LaOs2Si2 (I4/mmm): theory against experiment

### Lattice constant a
| source | value | notes |
|---|---|---|
| PBE | 4.239 Å | calculated |
| PBEsol | 4.188 Å | calculated |
| r2SCAN | 4.234 Å | calculated |
| expt. | 4.199 Å | - |

### Lattice constant c
| source | value | notes |
|---|---|---|
| r2SCAN | 9.997 Å | calculated |
| PBEsol | 9.942 Å | calculated |
| PBE | 10.04 Å | calculated |
| expt. | 10.061 Å | - |